{"compound": "Sn₃SeS₂", "space_group": "Pnma", "method": "r2SCAN+rVV10", "incompressibility [GPa]": 32}
{"compound": "TiTa₄W₄Sn", "space_group": "R3m", "method": "DFT (r2SCAN)", "incompressibility [GPa]": 222}
{"compound": "defect chalcopyrite ZnGa₂Te₄", "method": "r2SCAN+rVV10", "incompressibility [GPa]": 37, "experiment": "ZnGa2Te4 (alloy, I-42m): bulk modulus = 39.8 GPa (295 K, diamond-anvil X-ray diffraction to 12.1 GPa)"}
{"compound": "YMn2H6", "space_group": "F-43m", "method": "DFT (r2SCAN)", "incompressibility [GPa]": 96}